Computed values

Formula, Symmetry, Case, Functional, Remark, Result, expt.
anti-B-sesquioxide-type Mg3N2, C2/m, -, MGGAC, -, calculated largest gap near EF 2.536 eV; calculated energy gap between occupied and unoccupied states 2.536 eV, Mg3N2 (Ia-3): band gap 2.8 eV
PtS, P42/m, -, optB88-vdW, -, calculated largest gap near EF 0.209 eV; calculated energy gap between occupied and unoccupied states 0.209 eV, PtS (P42/mmc): optical gap 0.8 eV (298 K)
AgAlTe2, I-42d, "Bi substituting for Te, 1 in 16", DFT-PBEsol, -, calculated largest gap near EF 0.816 eV; calculated energy gap between occupied and unoccupied states 0.000 eV, undoped AgAlTe2 (I-42d): band gap 2.27 eV
CdI2-type SnSe2, -, -, r2SCAN+rVV10, -, calculated largest gap near EF 0.886 eV; calculated energy gap between occupied and unoccupied states 0.886 eV, band gap 1.0 eV (n-type)
Hf2ZrTi2S10, P3m1, "Cl substituting for S (site 8 of 10), 1 in 30", B1WC, doubtful, calculated largest gap near EF 0.461 eV; net spin magnetization integrated over the cell 0.500 Bohr magnetons; largest atomic spin magnetic moment 0.112 Bohr magnetons, -
Cd5Hg3Te8, Cm, "Zn substituting for Hg (site 1 of 3), 1 in 6", DFT-HSE06, -, calculated largest gap near EF 0.866 eV; calculated energy gap between occupied and unoccupied states 0.866 eV, -
CuCdAlS3, Cm, -, DD-r2SCANH, -, calculated largest gap near EF 2.239 eV; calculated energy gap between occupied and unoccupied states 2.239 eV, -
monoclinic AlWO4, C2/m, -, DFT-r2SCAN, -, calculated largest gap near EF 1.408 eV; calculated energy gap between occupied and unoccupied states 1.408 eV, -
cubic Cd3BeS4, P-43m, "substitutional Bi impurity at the S site (BiS), site fraction 1/16", DFT-HSE06, -, calculated largest gap near EF 0.908 eV; calculated energy gap between occupied and unoccupied states 0.125 eV; net spin magnetization integrated over the cell 1 Bohr magnetons; largest atomic spin magnetic moment 0.306 Bohr magnetons, -
trigonal SnPb2S2Se, P-3m1, -, DFT (LDA), -, calculated largest gap near EF 0.322 eV; calculated energy gap between occupied and unoccupied states 0.322 eV, -
Mo2WNb2S10, -, "substitutional Re impurity at the Mo site (ReMo) (site 2 of 2) in a sheet, site fraction 1/4", DFT-PBEsol, -, calculated largest gap near EF 1.342 eV; calculated energy gap between occupied and unoccupied states 0.000 eV, -
tetragonal PdNa2H4, I4/mmm, -, DFT (LDA), -, calculated largest gap near EF 2.122 eV; calculated energy gap between occupied and unoccupied states 2.122 eV, -
monoclinic MgCaLiSiN3, C2/m, "substitutional C impurity at the N site (CN) (4-fold site), site fraction 1/12", DFT-r2SCAN, -, calculated largest gap near EF 2.226 eV; calculated energy gap between occupied and unoccupied states 0.852 eV, "MgCaLiSiN3 (C2/m): band gap 4.6 eV (powder, doped, UV/vis reflectance edge)"
InAlS3, -, sheet, DFT-r2SCAN, -, calculated largest gap near EF 2.760 eV; calculated energy gap between occupied and unoccupied states 2.760 eV, -
CdHg2Zn3S6, P3m1, "neutral S vacancy (next to 1 Hg and 3 Zn), 48-atom cell", rev-vdW-DF2, -, calculated largest gap near EF 0.530 eV; calculated energy gap between occupied and unoccupied states 0.530 eV, -
tetragonal AgYS2, P-421m, "neutral S monovacancy (VS), 32-atom host supercell", DFT-HSE06, -, calculated largest gap near EF 2.397 eV; calculated energy gap between occupied and unoccupied states 2.397 eV, -
rhombohedral MoMg3O6, R-3, "substitutional W impurity at the Mo site (WMo) (site 1 of 2), site fraction 1/4", DFT-HSE06, -, calculated largest gap near EF 3.929 eV; calculated energy gap between occupied and unoccupied states 3.929 eV, -
orthorhombic ordered PbS0.75Se0.25, Pmmm, "neutral S antisite on the Se site (SSe), 32-atom host supercell", DFT-HSE06, -, calculated largest gap near EF 0.772 eV; calculated energy gap between occupied and unoccupied states 0.772 eV, -
RbH, Pm-3m, -, mTASK, "doubtful: the run may have ended in a false, metastable or unconverged electronic or spin state", calculated largest gap near EF 7.039 eV; calculated energy gap between occupied and unoccupied states 7.039 eV, "RbH (Fm-3m): optical gap 4.91 eV (at an unstated temperature, by optical transmission)"
K6O2ClBr, Cmmm, "neutral He interstitial, 30-atom cell", M06, -, calculated largest gap near EF 2.907 eV; calculated energy gap between occupied and unoccupied states 2.907 eV, -
trigonal ordered ZnSe0.375Te0.625, P3m1, "substitutional Cl impurity at the Se site (ClSe) (site 3 of 3), site fraction 1/9", DFT-HSE06, -, calculated largest gap near EF 0.884 eV; calculated energy gap between occupied and unoccupied states 0.000 eV, -
monoclinic AlGaCaS4, C2/c, "substitutional Sn impurity at the Ga site (SnGa), site fraction 1/6", SCAN0, doubtful, calculated largest gap near EF 1.759 eV, -
Sc6WO12, R-3, "Na substituting for Sc, 16.7% Na-doped", DFT-r2SCAN, -, calculated largest gap near EF 2.412 eV; calculated energy gap between occupied and unoccupied states 0.745 eV, -
tetragonal VYO4, I41/amd, "substitutional Ir impurity at the vanadium site (Ir_V), 16.7% Ir doping", DFT-HSE06, -, calculated largest gap near EF 2.127 eV; calculated energy gap between occupied and unoccupied states 2.127 eV, undoped VYO4 (I41/amd): band gap 3.8 eV